DFT results

Ti$_{3}$S$_{5}$Se (R3, No. 146) by r²SCAN+D3(BJ) => formation energy -1.54 eV per atom
In3Al4P7 (R3m) by PET-OMAD-S (machine-learned potential) => lowest optical phonon at the zone centre (negative if imaginary) 34.96 cm⁻¹, mean lattice thermal conductivity at 300 K 26.80 W/(m K), lattice thermal conductivity across the c axis at 300 K 31.64 W/(m K), lattice thermal conductivity along the c axis at 300 K 17.13 W/(m K), mean lattice thermal conductivity at 300 K with a single isotope of each element 26.86 W/(m K)
CaMgSe$_{2}$ (P$\bar{4}$m2, No. 115) by r2SCAN => density 3.021 g/cm³, mean distance to the nearest neighbour 2.657 Å, mean distance from Mg to its 4 nearest neighbours 2.602 Å, mean distance from Ca to its 4 nearest neighbours 2.821 Å
ordered In$_{0.2}$Ga$_{0.8}$As$_{0.8}$P$_{0.2}$ (Imm2, No. 44) by PBEsol (remark: without LO-TO splitting) => highest zone-center phonon 341 cm⁻¹
PtAu5 (Cmmm) by r2SCAN => volume 17.1 Å³ per atom
ordered RbAgSe$_{0.5}$Te$_{0.5}$ (P$\bar{6}$m2, No. 187) by vdW-DF3-opt2 => shear modulus (Hill average) 15.83 GPa, Young's modulus (Hill average) 40.00 GPa, elastic constant C11 71.10 GPa, elastic constant C12 34.78 GPa, elastic constant C13 12.86 GPa, elastic constant C33 28.40 GPa
2H-MoTe$_{2}$, [11$\bar{2}$0], [0001] shear strain component = +1.2% by vdW-DF-cx => lowest optical phonon at the zone centre (negative if imaginary) 21.12 cm⁻¹
Cd2MgZn3Te6 (P1) by PET-OMat-S (machine-learned potential) => bulk modulus 38 GPa
AgAl$_{2}$O$_{3}$Br (Cm, No. 8) by WC => theoretical smallest direct gap 0.593 eV
Ti$_{6}$Al$_{2}$O (P$\bar{3}$m1, No. 164), at the lattice parameters of Ti$_{6}$In$_{2}$O by r2SCAN (remark: without LO-TO splitting) => highest zone-center phonon 429 cm⁻¹
Gd$_{6}$As$_{2}$PSb$_{3}$ (C2/m, No. 12) by PBEsol => density of states within about 0.4 eV of the Fermi level 0.291 states/eV per atom, spin polarisation near the Fermi level -24.60 %, shear modulus (Hill average) 41.93 GPa, Young's modulus (Hill average) 104.9 GPa, largest spin moment on one atom 6.963 μB, Poisson's ratio (Hill average) 0.251
BaCrF$_{6}$ (R$\bar{3}$m, No. 166), (0001)-plane biaxial strain: +0.5% by PBEsol => volume 13.8 Å³ per atom; vs experiment: unstrained BaCrF6 (R-3m): volume 13.83 Å³/atom (diffraction)
Cs2TeCl4Br2 (I4/mmm) by r2SCAN => mean electronic relative permittivity 3.318, long-wavelength refractive index (mean over directions) 1.822, birefringence (extraordinary less ordinary index) 0.091
ordered GaP$_{0.5}$As$_{0.25}$Sb$_{0.25}$ (Pmm2, No. 25) by r2SCAN (remark: doubtful: it includes the strain energy of another functional's geometry) => formation energy -0.38 eV per atom
InGeTe3 (R-3) by vdW-DF3-opt1 => theoretical band gap 0.35 eV
Nb$_{2}$H (C2/m, No. 12) by rev-vdW-DF2 => density of states within about 0.2 eV of the Fermi level 0.583 states/eV per atom, mean Fermi velocity 4.873 10⁵ m/s